First-principles data

We ran r²SCAN+U on orthorhombic K5V10O4F17 (space group Cmmm) and found that its mean atomic volume is 13.4 Å³/atom.
When cubic K2LiTlCl6 (space group Fm-3m) (gap: HSE06, wavelength: 589, thickness: 500) is calculated with r²SCAN+rVV10 with independent particles and HSE06's gap, where absorption reaches 1 per μm, the E(α = 1 μm⁻¹) is 3.45 eV.
When hexagonal Gd2LuH3S3 (space group P-6m2) is calculated with r²SCAN, the ΔHf is -1.71 eV atom⁻¹.
We ran r²SCAN+U on tetragonal Li3NiOF3 (space group P4/mmm) and found that its theoretical density is 3.74 g/cm³ and its signed distance to the hull of all other phases (positive above) is 55 meV atom⁻¹.
We ran GGA-PBE on tetragonal LiFeAs (space group P4/nmm) and found that its ΔHf is -0.47 eV atom⁻¹.
We ran r²SCAN on orthorhombic SrYNiGe3 (space group Cmmm) and found that its mean atomic volume is 21.4 Å³/atom.
When orthorhombic Y2Au2Zn (space group Immm) is calculated with r²SCAN, the bulk modulus B0 is 91 GPa.
When tetragonal Ta2Os (space group I4/mmm) is calculated with GGA-PBE, the theoretical density is 18.14 g/cm³, the signed distance to the hull of all other phases (positive above) is 40 meV atom⁻¹, the atomisation energy per atom is 8.51 eV atom⁻¹ and the density of states at the Fermi level is 0.70 per eV per atom.
When hexagonal TiTaP (space group P-62m) is calculated with r²SCAN, the net magnetic moment μ is 0.00 μB per atom.
We ran r²SCAN on FeRh5 (space group P-3m1) and found that its highest magnetic moment on any atom is 3.17 μB, its μ_0M_s is 0.50 T, its unsigned degree of spin polarisation at EF is 8 % and its energy of the lowest non-ferromagnetic order relative to the ferromagnetic state is 4.7 meV per magnetic atom.
We ran r²SCAN+rVV10 on AgBiTe2 (space group P63mc) and found that its shear modulus is 14 GPa and its elastic modulus (E) is 38 GPa.
We ran HSE on rhombohedral CaAl2P2 (space group R-3m) and found that its mean atomic volume is 21.3 Å³/atom.
We ran GGA-PBE on BaEr2CoO5 (space group Immm) and found that its theoretical density is 8.30 g/cm³, its signed distance to the hull of all other phases (positive above) is 73 meV atom⁻¹ and its density of states at the Fermi level is 0.21 per eV per atom.
When MgBeTe2 (space group I-42d) is calculated with r²SCAN, the theoretical density is 4.32 g/cm³, the signed distance to the hull of all other phases (positive above) is 39 meV atom⁻¹ and the atomisation energy per atom is 3.24 eV atom⁻¹.
When tetragonal Fe2MnAl (space group I4/mmm) is calculated with r²SCAN, the mean atomic volume is 12.7 Å³/atom.
We ran r²SCAN+rVV10 on cubic NiO (space group Fm-3m) and found that its mean atomic volume is 8.9 Å³/atom. Experimentally, it has a volume of 9.11 Å³/atom (diffraction).
We ran r²SCAN on CeCd (space group P4/mmm) and found that its highest magnetic moment on any atom is 1.22 μB, its μ_0M_s is 0.00 T, its unsigned degree of spin polarisation at EF is 0.0 % and its energy of the lowest non-ferromagnetic order relative to the ferromagnetic state is -5 meV per magnetic atom.
When rhombohedral TlLuTe2 (space group R-3m) is calculated with r²SCAN, the electronic part of the relative permittivity at the r²SCAN level is 9.05.
When NbMoF6 (space group Fm-3m) is calculated with r²SCAN+U, the theoretical density is 3.56 g/cm³ and the signed distance to the hull of all other phases (positive above) is 126 meV atom⁻¹.
When monoclinic CsLi5S3 (space group C2/m) is calculated with GGA-PBE, the ΔHf is -1.26 eV atom⁻¹.
We ran r²SCAN on SrOs2O7 (space group I4/mmm) and found that its net magnetic moment μ is 0.00 μB per atom.
We ran r²SCAN on tetragonal Ra2AgO3 (space group P4_2/mmc) and found that its ΔHf is -1.86 eV atom⁻¹.
When FeO2 (space group P42/mnm) is calculated with r²SCAN, the mean atomic volume is 9.9 Å³/atom. Experiment gives FeO2 (P1) a volume of 14.21 Å³/atom (diffraction).
We ran diffusion Monte Carlo on cohesion (with LDA's fixed nodes) on MgBe5P4 (space group P21/c) and found that its atomisation energy per atom calculated with diffusion QMC is 3.59 eV atom⁻¹.
We ran PBEsol against the same structure on orthorhombic AlPO4 (space group Fddd) (compare: structure) and found that its PBEsol total energy minus that of the lower structure in the attempt's report is 7 meV atom⁻¹.
We ran r²SCAN on tetragonal RbKAgMgF6 (space group P4mm) and found that its mean atomic volume is 14.8 Å³/atom.
When hexagonal LaZnIn (space group P6_3mc) is calculated with r²SCAN, the net magnetic moment μ is 0.00 μB per atom.
We ran r²SCAN on orthorhombic LiC (space group Immm) and found that its net magnetic moment μ is 0.00 μB per atom.
We ran r²SCAN+rVV10 on tetragonal GdBi2O4Cl (space group P4/mmm) and found that its mean atomic volume is 16.7 Å³/atom. Measurements on it find a volume of 16.75 Å³/atom (diffraction).
When ScAuSi (space group P-6m2) is calculated with r²SCAN+rVV10, the ΔHf is -0.81 eV atom⁻¹.
We ran r²SCAN on Mn5S8 (space group P-3m1) and found that its net magnetic moment μ is 1.00 μB per atom.
We ran r²SCAN on orthorhombic RaBaTi2Se6 (space group Pmc2_1) and found that its mean atomic volume is 27.2 Å³/atom.